{"formula": "ScGaO3", "sg": "R-3", "case": "Zn_Sc center, on 1 of 8 sublattice sites", "xc": "GGA-PBE", "lattice constant a [Å]": 5.206, "lattice constant c [Å]": 14.05, "mean distance from the doped site to its 6 nearest neighbours [Å]": 2.171, "change in volume per atom [%]": -0.286}
{"formula": "MoCrO5S", "sg": "Pm", "case": "sheet, 1 layer", "xc": "PBE+D3(BJ)", "remark": "doubtful", "calculated smallest direct gap [eV]": 1.408}
{"formula": "BaSc4Si3", "sg": "P4/mmm", "case": "Mn_Sc center, x_Mn = 25%", "xc": "GGA-PBEsol", "density of states within about 0.4 eV of the Fermi level [states/eV per atom]": 0.792, "spin polarisation near the Fermi level [%]": -11.36, "net spin moment of the cell [μB]": 3.223, "largest spin moment on one atom [μB]": 3.684}
{"formula": "TaSiCSn", "sg": "Pmm2", "case": "neutral V_Ta center, periodic cell with 32 atoms", "xc": "GGA-PBEsol", "density of states within about 0.4 eV of the Fermi level [states/eV per atom]": 0.506}
{"formula": "MoWTe4", "case": "nanosheet", "xc": "Stillinger-Weber (force field)", "highest zone-centre vibration of the computed cell [cm⁻¹]": 315.2}
{"formula": "HfGeO4", "sg": "Cmmm", "xc": "SevenNet-0+D3(BJ) (machine-learned potential)", "volume [Å³ per atom]": 11.0, "experiment": "HfGeO4 (I41/a): volume = 10.34 Å³/atom (diffraction)"}
{"formula": "C15 CaAl2", "sg": "Fd-3m", "case": "neutral Al vacancy, 24-atom cell", "xc": "GGA-PBEsol", "mean outward shift of the defect site's first shell of neighbours [Å]": 0.023, "largest shift of a host atom [Å]": 0.052}
{"formula": "LaYSc2O6", "sg": "R3", "xc": "GGA-PBEsol", "lattice constant a [Å]": 5.778, "lattice constant c [Å]": 14.82}
{"formula": "Ba2Se3S", "sg": "Pc", "xc": "MACE-MPA-0+D3(BJ) (machine-learned potential)", "volume [Å³ per atom]": 32.0}
{"formula": "2H-MoSe2", "case": "Sb_Mo center, doped at 1 in 8, biaxially strained by +3% in the (0001) plane", "xc": "PBE+D3(BJ)", "lattice constant a [Å]": 3.377, "lattice constant c [Å]": 12.54, "mean distance from the doped site to its 6 nearest neighbours [Å]": 2.679, "change in volume per atom [%]": -0.302}
{"formula": "IrNi2Au", "sg": "Pmmm", "case": "(110)-oriented surface, film thickness 8.7 Å", "xc": "GGA-PBE", "surface energy [J/m²]": 1.56}
{"formula": "rh-In2O3", "case": "(0001)-oriented surface, film thickness 7.3 Å", "xc": "HSE06@PBE", "calculated band gap [eV]": 3.03, "experiment": "bulk In2O3 (corundum (α), R-3c): optical gap = 3.7 eV"}
{"formula": "InAlN2", "sg": "I-42d", "xc": "DFT-LDA", "volume [Å³ per atom]": 12.4}
{"formula": "WMoC", "sg": "P3m1", "case": "neutral V_Mo center, 27-atom supercell, elemental reference states", "xc": "PET-OMat-S (machine-learned potential)", "formation energy [eV]": 2.51}
{"formula": "NaAlSi", "sg": "P4/nmm", "case": "neutral H_i center, periodic cell with 24 atoms", "xc": "DFT-LDA", "remark": "doubtful: the average over energy may be far from the value at the Fermi level itself, and can even change the other way", "density of states within about 0.4 eV of the Fermi level [states/eV per atom]": 0.172}
{"formula": "InGaAlN3", "sg": "P3m1", "case": "(11-20)-oriented surface, film thickness 9.9 Å", "xc": "HSE06@PBE", "ionization potential [eV]": 6.16}
{"formula": "InGa2AsSb2", "sg": "P3m1", "case": "neutral As_Ga center (next to 4 Sb), periodic cell with 24 atoms", "xc": "GGA-PBEsol", "mean outward shift of the defect site's first shell of neighbours [Å]": 0.098, "largest shift of a host atom [Å]": 0.120}
{"formula": "V2MnFe", "sg": "P4/mmm", "case": "(110) surface, 8.0 Å film", "xc": "optB88-vdW", "remark": "doubtful", "density of states within about 0.2 eV of the Fermi level [states/eV per atom]": 0.859}
{"formula": "LaSi2TaO8", "sg": "I-4m2", "xc": "HSE06 hybrid DFT", "calculated widest gap near the Fermi level [eV]": 4.625, "calculated gap between filled and empty levels [eV]": 4.625}
{"formula": "YRu2P2", "sg": "I4/mmm", "case": "(100)-oriented surface, film thickness 10.0 Å", "xc": "r2SCAN+SOC", "work function [eV]": 4.18}
{"formula": "WO3", "sg": "P4/mmm", "case": "neutral W interstitial, under -1% of biaxial strain in the (001) plane, 32-atom cell, W-rich", "xc": "GGA-PBE", "remark": "doubtful: it includes the strain energy of another functional's geometry", "formation energy [eV]": 3.49}
{"formula": "Au4Ag", "sg": "R-3m", "xc": "MACE-MPA-0 (machine-learned potential)", "formation energy [eV per atom]": -0.02}
{"formula": "Ge2SbAlTe5", "sg": "P3m1", "case": "I substituting for Te (next to 6 Ge), 1 in 20", "xc": "rev-vdW-DF2", "calculated gap between filled and empty levels [eV]": 0.000}
{"formula": "MgZnF4", "sg": "P-421m", "xc": "HSE06@PBE", "calculated band gap [eV]": 7.14}